1. LaRhGe (P4/nmm): r2SCAN+rVV10 formation energy -0.93 eV per atom
2. α-NaFeO2-type SrHfN2: r²SCAN volume 14.3 Å³ per atom
3. K2LiAlCl6 (P-3m1): r2SCAN+rVV10 formation energy -2.12 eV per atom
4. Li5NBr2 (Immm): r²SCAN formation energy -1.12 eV per atom
5. four-coordinate vacancy in HfO2 at a relative chemical potential Δμ(O) of −4 eV: VASP (HSE06 single points, Freysoldt) (remark: Fermi level 2 eV below the conduction edge) formation energy 2.55 eV
6. MoS3Cl (C2): DD-r2SCANH with spin-orbit coupling excess of the least direct gap over the band gap by DD-r2SCANH 0.20 eV
7. Ni Σ5(310) STGB with B–Ta co-segregation: our DFT code (PBE) work of separation 4.55 J/m², segregation energy -1.13 eV per solute, embrittling potency -0.616 eV per solute
8. NaNi2P2 (I4/mmm), (103)-oriented surface, spin-restricted: PBE surface energy 0.67 J/m²
9. Re (10-12) twin with W: PBE work of separation 6.13 J/m², embrittling potency 0.043 eV per solute, segregation energy of the least bound solute -0.308 eV, boundary expansion 0.471 Å
10. Be incorporated into AlN: HSE06 level and multiphonon plus radiative capture, with detailed balance DLTS peak temperature 395 K
11. NaCl-type VH, (111)-oriented surface: r²SCAN surface energy 1.92 J/m²
12. ordered Cd1.5Zn1.5B2O6 (R3): a hybrid's calculation of manganese's light (HSE06 ΔSCF on r2SCAN+U's structure, scaled to measurement) energy of Mn²⁺'s emission 1.84 eV
13. AcPd2Al (Pnma), (101) surface: r²SCAN work function 2.60 eV
14. SiO2(0.5 nm)/HfO2(2.1 nm)/TiC heterostructure whose capping and oxygen planes respectively contain 2 Ta and 3 C atoms: our DFT code (LDA) threshold voltage 0.105 V, log10 of the gate leakage -3.18 A/cm², channel charge 10.6 10¹²/cm², effective work function 4.30 eV, work of separation 7.98 J/m²
15. Cd2OF2 (P-3m1): a fit to the RPA's screening (on r2SCAN's bands) inverse range of the screening 1.42 Å⁻¹
16. TlInCl6 (P312): r2SCAN+rVV10 volume 27.1 Å³ per atom
17. ScZrTaO6 (P312): a learned potential, which relaxed it where DFT didn't volume, as a learned potential alone relaxes it 12.00 Å³ per atom, formation energy, as a learned potential alone relaxes it -3.496 eV per atom, energy above rivals, as a learned potential alone relaxes it 132 meV per atom
18. ThRe2SiC (Cmcm): r²SCAN formation energy -0.52 eV per atom
19. Mg3PdPt4 (Pbam), (010)-oriented surface: r²SCAN surface energy 1.63 J/m²
20. NaYO2 (C2/c): HSE06 calculated band gap 5.97 eV
21. Dy2ZrS5 (Pnma): r²SCAN formation energy -2.19 eV per atom
22. GdPdSb (P63mc): r²SCAN volume 22.9 Å³ per atom
23. ThNTe (P4/nmm): r2SCAN+rVV10 density 9.26 g/cm³, energy above competing phases 165 meV/atom, cohesive energy 6.18 eV/atom, states at Fermi level 0.49 per eV per atom
24. TlYS2 (R-3m), (10-14) surface: r2SCAN+rVV10 semilocal ionisation energy 4.35 eV, semilocal electron affinity 2.62 eV